crystal; space group; case; theory; remark; result; measured
orthorhombic La₂SbSe; Imma; -; PBEsol; -; electronic DOS in a window of about ±0.4 eV centered on the Fermi energy 0.435 states/eV per atom; -
orthorhombic MnCu₂SbS₄; Fmm2; up-up-down spin configuration; r²SCAN; -; "electronic DOS in a window of about ±0.4 eV centered on the Fermi energy 0.368 states/eV per atom; spin polarisation near the Fermi level 13.69 %; maximum local spin moment 3.917 μ_B"; -
Ag2NiSnS4; I-4; -; r²SCAN; doubtful: the run may have ended in a false, metastable or unconverged electronic or spin state; "electronic DOS in a window of about ±0.4 eV centered on the Fermi energy 0.393 states/eV per atom; maximum phonon frequency at Γ (simulation cell) 485.4 1/cm; maximum local spin moment 1.215 μ_B"; -
monoclinic Cd₃Sn₃Se₂Te₄; Cm; -; r²SCAN+rVV10; -; electronic DOS in a window of about ±0.4 eV centered on the Fermi energy 0.166 states/eV per atom; -
In2CuMnS4; Fmm2; -; OFR2; -; "electronic DOS in a window of about ±0.4 eV centered on the Fermi energy 0.321 states/eV per atom; spin polarisation near the Fermi level -58.36 %; maximum local spin moment 3.908 μ_B"; -
tetragonal AlCo₂Zr; P4/mmm; ordered P4/mmm structure with 33% unlike-atom pairs; HSE06; -; electronic DOS in a window of about ±0.4 eV centered on the Fermi energy 0.466 states/eV per atom; -
Nb3GaC2; P63/mmc; -; HSE06; -; electronic DOS in a window of about ±0.4 eV centered on the Fermi energy 0.212 states/eV per atom; -
tetragonal Pt₃Mn; P4/mmm; ε_biax = +0.8% in the (001) plane; v2-sregTM; -; "electronic DOS in a window of about ±0.4 eV centered on the Fermi energy 0.863 states/eV per atom; maximum local spin moment 3.460 μ_B"; unstrained Pt3Mn (Pm-3m): ordered moment 3.6 μB (for Mn, 77 K, neutron diffraction with magnetization)
TiCr2NbO8; C222; -; r²SCAN+SOC; -; "electronic DOS in a window of about ±0.4 eV centered on the Fermi energy 0.184 states/eV per atom; maximum local spin moment 2.483 μ_B; maximum absolute site-resolved orbital moment m_orb 0.033 μ_B"; -
orthorhombic ZnPdLa; Pnma; -; PBEsol; -; electronic DOS in a window of about ±0.4 eV centered on the Fermi energy 0.653 states/eV per atom; -
orthorhombic NiZr₂Si₃; Fmmm; -; r²SCAN; -; electronic DOS in a window of about ±0.4 eV centered on the Fermi energy 0.259 states/eV per atom; -
orthorhombic MnLa₂KO₅; Immm; up-up-down spin configuration; AM05; -; "electronic DOS in a window of about ±0.4 eV centered on the Fermi energy 0.233 states/eV per atom; spin polarisation near the Fermi level 12.08 %; maximum local spin moment 3.595 μ_B; energy difference ΔE with respect to the FM-initialised solution 75.00 meV per Mn atom"; -
SnPt2SeS2; C2/m; -; r²SCAN; -; electronic DOS in a window of about ±0.4 eV centered on the Fermi energy 0.184 states/eV per atom; -
tetragonal NiFe₂B; I4̄; -; HSE06; -; "electronic DOS in a window of about ±0.4 eV centered on the Fermi energy 0.326 states/eV per atom; spin polarisation near the Fermi level -38.14 %; maximum local spin moment 3.130 μ_B"; -
monoclinic TaHfTeSSe₂; C2/m; ε_biax = -0.8% in the (010) plane; r²SCAN+D3(BJ); -; "electronic DOS in a window of about ±0.4 eV centered on the Fermi energy 0.368 states/eV per atom; E_strained − E_unstrained 0.917 meV atom⁻¹; average of the two in-plane principal stresses (tension taken as positive) -0.674 GPa"; -
hexagonal Co₃V; P6₃/mmc; ε_biax = +1.5% in the (0001) plane; PBEsol; -; "electronic DOS in a window of about ±0.4 eV centered on the Fermi energy 1.057 states/eV per atom; E_strained − E_unstrained 8.710 meV atom⁻¹; average of the two in-plane principal stresses (tension taken as positive) 8.558 GPa"; -
In4B2N3As3; P3m1; -; HSE06; -; electronic DOS in a window of about ±0.4 eV centered on the Fermi energy 0.170 states/eV per atom; -
trigonal Al₂Au₆Ni₃Ir; P3m1; -; LDA; -; electronic DOS in a window of about ±0.4 eV centered on the Fermi energy 0.671 states/eV per atom; -
trigonal SnNbHfS₆; P3̄1c; -; r²SCAN+D3(BJ); -; "electronic DOS in a window of about ±0.4 eV centered on the Fermi energy 0.235 states/eV per atom; energy relative to the ordered P312 structure 0.795 meV atom⁻¹"; -
trigonal Pt₂ZrVS₈; P3m1; -; SCAN; -; "electronic DOS in a window of about ±0.4 eV centered on the Fermi energy 0.263 states/eV per atom; spin polarisation near the Fermi level 69.46 %; maximum local spin moment 1.384 μ_B"; -
tetragonal BiNi₂Mn; P4/mmm; -; r²SCAN; -; "electronic DOS in a window of about ±0.4 eV centered on the Fermi energy 0.705 states/eV per atom; maximum local spin moment 3.974 μ_B"; -
AgPdAu2In; P3m1; on the lattice of CoPdAu2In; LDA; -; electronic DOS in a window of about ±0.4 eV centered on the Fermi energy 0.323 states/eV per atom; -
rhombohedral TaCr₃Cu₂S₈; R3̄m; 120-degree spin ordering; PBEsol; -; "electronic DOS in a window of about ±0.4 eV centered on the Fermi energy 0.284 states/eV per atom; maximum local spin moment 2.368 μ_B; energy relative to the ferromagnetically initialized state -0.223 meV per Cr atom"; -
tetragonal CuFe₂ScZr₂; I4mm; -; r²SCAN; -; electronic DOS in a window of about ±0.4 eV centered on the Fermi energy 0.600 states/eV per atom; -
orthorhombic Mn₂B; Fddd; -; SCAN; -; electronic DOS in a window of about ±0.4 eV centered on the Fermi energy 0.915 states/eV per atom; -
trigonal Sn₂InAuNi₈; P3m1; pressurized to 4 GPa; HSE06; -; electronic DOS in a window of about ±0.4 eV centered on the Fermi energy 0.423 states/eV per atom; -
RuCoSi4; R-3m; at 5 GPa; PBEsol; -; electronic DOS in a window of about ±0.4 eV centered on the Fermi energy 0.387 states/eV per atom; -
orthorhombic ScAg₂AsSe₄; Imma; -; N12; -; electronic DOS in a window of about ±0.4 eV centered on the Fermi energy 0.063 states/eV per atom; -
L10-ordered FePt; -; ε_biax = -0.8% in the (001) plane; optB88-vdW; not the ground state; "electronic DOS in a window of about ±0.4 eV centered on the Fermi energy 1.220 states/eV per atom; maximum local spin moment 2.856 μ_B"; FePt (P4/mmm): ordered moment 2.8 μB (for Fe, by neutron diffraction, on a bulk sample)
TaNb3P4; P21/m; at 3 GPa; LDA; -; electronic DOS in a window of about ±0.4 eV centered on the Fermi energy 0.575 states/eV per atom; -
tetragonal Co₄HfGe₆; I4̄2m; -; PBEsol; -; electronic DOS in a window of about ±0.4 eV centered on the Fermi energy 0.525 states/eV per atom; -
triclinic SnRh₄Y₂Mg₂Si₃; P1; -; rev-vdW-DF2; -; electronic DOS in a window of about ±0.4 eV centered on the Fermi energy 0.467 states/eV per atom; -